MACE-MPA-0+D3(BJ) (machine-learned potential) predicts that YP5 [P21/m] (+1% uniaxial strain along [100]) has a cell volume per atom of 20 Å3/atom.
DFT (PBEsol) gives MoFeSr2Se6 [Fm-3m, #225] a cell volume per atom of 24 Å3/atom.
optB88-vdW predicts that yttrium monocarbide [Cmcm, #63] has a cell volume per atom of 16 Å3/atom.
r²SCAN+rVV10 gives ZrHfS3Te [P3m1, #156] a cell volume per atom of 25 Å3/atom.
DFT (PBEsol) gives Co3Al [R-3m, #166] a cell volume per atom of 11 Å3/atom.
PET-OMat-S (machine-learned potential) predicts that SnPd2Sb [Amm2, #38] has a cell volume per atom of 20 Å3/atom.
SevenNet-0 (machine-learned potential) predicts that Sn2NiCu4Au [Amm2, #38] has a cell volume per atom of 15 Å3/atom.
DFT (PBEsol) gives Ta4W5 [I4/mmm] a cell volume per atom of 16 Å3/atom.
hybrid DFT (HSE06) gives Al2InGaN4 [C2/m, #12] a cell volume per atom of 10 Å3/atom.
PET-OMAD-S (machine-learned potential) gives Cd3Be2Se4Te [Imm2] a cell volume per atom of 24 Å3/atom.
DFT (r2SCAN) gives CuScSeTe [R3m] (-1.5% uniaxial strain along [11-20]) a cell volume per atom of 27 Å3/atom.
PET-OMat-S (machine-learned potential) predicts that stannite CZGeS [I-42m, #121] (uniaxial [001] strain of +2%) has a cell volume per atom of 19 Å3/atom.
optB88-vdW gives NiZnAs [F-43m] a cell volume per atom of 16 Å3/atom.
DFT (PBEsol) predicts that Au5FCl4 [I4/mmm] has a cell volume per atom of 27 Å3/atom.
MS0 gives cerous bromide [P6_3/m, #176] a cell volume per atom of 31 Å3/atom.
vdW-DF3-opt1 gives CuSrSb [P6_3/mmc, #194] a cell volume per atom of 25 Å3/atom.
AM05 gives BaAs3 [C2/m, #12] (uniaxial [001] strain of +1%) a cell volume per atom of 28 Å3/atom.
rVV10 gives CS2 [Pbcn] a cell volume per atom of 25 Å3/atom.
SevenNet-l3i5 (machine-learned potential) predicts that InCd2NaS4 [Amm2, #38] has a cell volume per atom of 27 Å3/atom.
When AsS (P21/c) is measured, the volume is 24.91 Å³/atom (293 K, diffraction). DFT-LDA predicts that arsenic(II) sulfide [P-3m1, #164] (remark: doubtful: it relaxed to a cell whose proportions differ from the given one's by over 8%) has a cell volume per atom of 19 Å3/atom.
DFT (r2SCAN) predicts that Y2Pt4PbGa [P-3m1] has a cell volume per atom of 20 Å3/atom.
hybrid DFT (HSE06) gives PtPdAuGa [P4mm] a cell volume per atom of 15 Å3/atom.
DFT (r2SCAN) predicts that Ta2SiGe [Pmmm, #47] has a cell volume per atom of 16 Å3/atom.
DFT (r2SCAN) gives Ca5Ir3S12 [P-62m] (-0.8% uniaxial strain along [1-100]) a cell volume per atom of 20 Å3/atom.